PBE+D3(BJ) gives ZrTiTe4 [Cmc2_1] a density of states within about 0.4 eV of the Fermi level of 0.630 states/eV per atom. LDA predicts that FeSe [Cmme] (at 2 GPa) has a density of states within about 0.4 eV of the Fermi level of 0.602 states/eV per atom and a largest spin moment on one atom of 1.532 μB. WC predicts that MnCoNi2 [Pmmm] (-1.5% uniaxial strain along [001]) has a density of states within about 0.4 eV of the Fermi level of 1.287 states/eV per atom and a largest spin moment on one atom of 2.890 μB. LDA (VWN) predicts that Fe2PBr [P4mm] (spins ferromagnetic) has a density of states within about 0.4 eV of the Fermi level of 0.819 states/eV per atom, a spin polarisation near the Fermi level of -24.86 % and a largest spin moment on one atom of 2.014 μB. PBEsol predicts that lacunar spinel V4GaS8 [F-43m] has a density of states within about 0.4 eV of the Fermi level of 0.537 states/eV per atom, a spin polarisation near the Fermi level of 4.63 % and a largest spin moment on one atom of 1.021 μB. Experiment gives V4GaS8 (rhombohedral lacunar spinel, R3m) an ordered moment of 0.22 μB (for V, 1.5 K, powder neutron diffraction). PBE predicts that HfZr7N8 [I4/mmm] has a density of states within about 0.4 eV of the Fermi level of 0.324 states/eV per atom. PBE+D3(BJ) predicts that W3VS7Se [P3m1] (-1% biaxial strain in the (0001) plane) has a density of states within about 0.4 eV of the Fermi level of 0.187 states/eV per atom, a spin polarisation near the Fermi level of -19.06 %, a largest spin moment on one atom of 0.633 μB, an energy relative to the unstrained cell of 3.267 meV/atom and a mean in-plane stress, positive in tension of -2.885 GPa. LDA gives Nb2CN [Imma] a density of states within about 0.4 eV of the Fermi level of 0.369 states/eV per atom.